* Ga5PAs2Sb2 in R3m, (11-20) surface, 4.1 Å film: LDA (remark: doubtful: it includes the strain energy of another functional's geometry) surface formation energy 0.56 J/m^2
* 2H-WTe₂, ultrathin sheet, 2 layers thick: optB88-vdW cleavage energy 0.38 J/m^2
* GaVGe₂ in P3m1: PBEsol DOS within ~0.2 eV of EF 0.733 states/eV per atom
* Al₄BSb₃As₂ in Cm: PBEsol average distance between each Sb atom and its closest neighbour 2.435 Å, average distance between each As atom and its closest neighbour 2.275 Å
* FeNiSe₂ in P-3m1: PBE minimum optical phonon frequency ω_min at the Γ point (imaginary modes negative) 80.97 cm-1
* BaPbSO₆ in F-43m: PBE a-axis lattice constant 8.290 Å
* ScInGaN₃ in P3m1, (11-20) face, 4.8 Å slab: r2SCAN E_vac − EF 4.62 eV
* SnPt₂S₆, Se incorporated on the S sublattice (SeS) (next to 1 Pt and 2 Sn) in a sheet, substitution level 1/18: HSE03 (remark: doubtful) E_vac − E_CBM 4.44 eV
* HfZrTiSe₆ in R3: PBE+D3(BJ) formation enthalpy -1.25 eV/atom
* InGaS2 in P63mc, sheet, 1 layer: PET-OMat-S+D3(BJ) (machine-learned potential) cleavage energy 0.30 J/m^2
* ordered In₀.₅Ga₀.₅N in R3m: PBEsol a-axis lattice constant 3.352 Å, lattice parameter c 16.55 Å, crystal density 6.573 g/cm^3, average distance from each atom to its closest neighbor 1.994 Å, shortest nearest-neighbor distance 1.921 Å
* ordered Sn₀.₂₅Ge₀.₇₅ in P3m1, neutral antisite Sn on the Ge sublattice (SnGe) (site 2 of 6), 32-atom simulation cell: PBE calculated highest occupied to lowest unoccupied eigenvalue gap 0.000 eV
* H₁₂CrN₄Cl₂I in C2/m, neutral antisite I on the Cl sublattice (ICl), 40-atom simulation cell: LDA+U total spin moment per cell 6 μB, largest local spin magnetic moment μ_spin 2.551 μB
* Ni in Fm-3m, (111) surface, 4.0 Å film: PBE DOS within ~0.2 eV of EF 1.818 states/eV per atom, degree of spin polarisation around EF -80.52 %, largest local spin magnetic moment μ_spin 0.758 μB
* chalcopyrite AgAlSe₂ in I-42d, (110) face, 8.5 Å slab: r2SCAN VBM depth below vacuum 6.02 eV
* MgCdZn₄O₆ in P3m1, neutral Zn vacancy (VZn) (site 2 of 4), 36-atom simulation cell: PBE+D3 (remark: doubtful: the moment doesn't fit the electron count, so bands are partly filled on this k-mesh) calculated widest band gap in the vicinity of the Fermi level 0.712 eV, calculated highest occupied to lowest unoccupied eigenvalue gap 0.000 eV
* Nb₂C in P-3m1, (10-10) face, 10.9 Å slab: PBE average distance from each atom to its closest neighbor 2.158 Å, slab thickness between the outermost nuclei 9.454 Å, shortest nearest-neighbor distance 2.100 Å
* Mg₃Se₂S in Cmc2₁: PBEsol a-axis lattice constant 12.47 Å, lattice parameter b 7.192 Å, lattice parameter c 6.653 Å, crystal density 2.926 g/cm^3, average distance from each atom to its closest neighbor 2.488 Å, shortest nearest-neighbor distance 2.449 Å
* anticotunnite Na₂S: PBE atomic volume 21.7 Å³ per atom [lab value: Na2S (Fm-3m): volume 23.39 Å³/atom (diffraction)]
* Pd3Cu3In2 in Pmm2: PBEsol formation enthalpy -0.29 eV/atom
* HfTiSi4 in F222, (110) surface, 8.5 Å film: AM05 DOS within ~0.2 eV of EF 0.585 states/eV per atom
* ordered Ge₀.₅Si₀.₅O₂ in P2₁, (001) face, 7.0 Å slab: PBEsol surface formation energy 1.63 J/m^2
* BiSb in R3m, (11-20) face, 11.1 Å slab: PBEsol average distance from each atom to its closest neighbor 2.909 Å, slab thickness between the outermost nuclei 8.628 Å, shortest nearest-neighbor distance 2.816 Å
* zinc-blende Si₀.₅Ge₀.₅ in F-43m, (110) face, H-terminated 7.9 Å slab: HSE06@PBE calculated bandgap 1.85 eV [lab value: Si0.5Ge0.5 (alloy, amorphous): optical gap 1.45 eV (film, hydrogenated a-Si,Ge:H, about 50 at.% Ge, glow discharge, Tauc plot)]
* SiC in Cm, B incorporated on the Si sublattice (BSi) (site 3 of 4), substitution level 1/16: PBEsol calculated widest band gap in the vicinity of the Fermi level 1.485 eV, calculated highest occupied to lowest unoccupied eigenvalue gap 0.000 eV [lab value: undoped SiC (phase not stated): band gap 2.3 eV (298 K, one of two polymorphs)]
* CuTe₂Cl in P2₁/c: LDA effective mass of electrons 0.59 m₀
* PtNiGeSi in P4mm, (110) face, 9.4 Å slab: PBE (remark: doubtful: it includes the strain energy of another functional's geometry) surface formation energy 0.56 J/m^2
* diamond-cubic Ge in Fd-3m, (001) face, H-terminated 9.9 Å slab: PBE+D3(BJ) (remark: doubtful: it includes the strain energy of another functional's geometry) E_surf with the bulk solid and H₂ molecules as reference states 0.730 J/m^2
* Li₂AuP in P6₃/mmc: PW91 DOS within ~0.4 eV of EF 0.081 states/eV per atom
* PtNi₂ in P2₁/m, (010) face, 6.7 Å slab: PBEsol DOS within ~0.2 eV of EF 1.716 states/eV per atom, degree of spin polarisation around EF -70.07 %, largest local spin magnetic moment μ_spin 0.867 μB
* Pt2GeSi in P21/m: LDA (remark: doubtful: it includes the strain energy of another functional's geometry) formation enthalpy -0.63 eV/atom
* 4H-SnS₂, ultrathin sheet, 2 layers thick: HSE06@PBE calculated Eg (direct) 2.471 eV [lab value: bulk SnS2 (P-3m1): smallest direct gap 2.88 eV (optical measurement)]